v2-sregTM gives Mn6B2Si (Immm) (-2.4% biaxial strain in the (100) plane) a density of states within about 0.4 eV of the Fermi energy of 1.033 states/eV per atom. WC predicts that Au1 Cs1 Hg1 Te2 (No. 67) (remark: doubtful: it relaxed to a cell whose proportions differ from the given one's by over 8%) has a harmonic average of the effective mass of holes over crystal directions of 0.379 m_e. optB88-vdW gives VNi3Se4 (P-42m) (-1% biaxial strain in the (001) plane) a calculated VBM–CBM gap of 0.0 eV. r2SCAN+SOC gives Ba2OsP2 (I4/mmm) a net spin moment of 0.1 Bohr magnetons per atom. LAK predicts that O6 Pd1 Y2 Zn1 (No. 148) (remark: doubtful: it includes the strain energy of another functional's geometry) has a formation enthalpy of -2.4 eV/atom. SevenNet-l3i5+D3(BJ) (machine-learned potential) predicts that Cl7 Nb3 Te1 (No. 156) has a cell volume per atom of 24 Å3/atom. SevenNet-0 (machine-learned potential) predicts that PtCoNi (P3m1) has a cell volume per atom of 13 Å3/atom. PBEsol predicts that N2 Nb1 V1 (No. 43) has a density of states within about 0.4 eV of the Fermi energy of 0.219 states/eV per atom and a ΔE relative to the Imm2 configuration of 7.219 meV per atom. PBEsol gives La1 Se4 Sr3 (No. 65) a formation enthalpy of -2.0 eV/atom. PBEsol+DMFT gives Mo3 O8 Ta1 (No. 148) (on the lattice of TaRu3O8) a largest long-lived d-shell local moment in the paramagnetic state of 1.864 Bohr magnetons and an instantaneous d-shell moment (maximum over sites) of 2.309 Bohr magnetons. PET-OMat-S+D3(BJ) (machine-learned potential) predicts that C14H4Br10 (P-1) (at 1 GPa) has a cell volume per atom of 16 Å3/atom. Experimentally, C14H4Br10 (P-1) at ambient pressure has a volume of 17.65 Å³/atom (273 K, diffraction). vdW-DF3-opt2 predicts that B2 Co2 Sr1 (No. 70) has a density of states within about 0.2 eV of the Fermi energy of 0.266 states/eV per atom.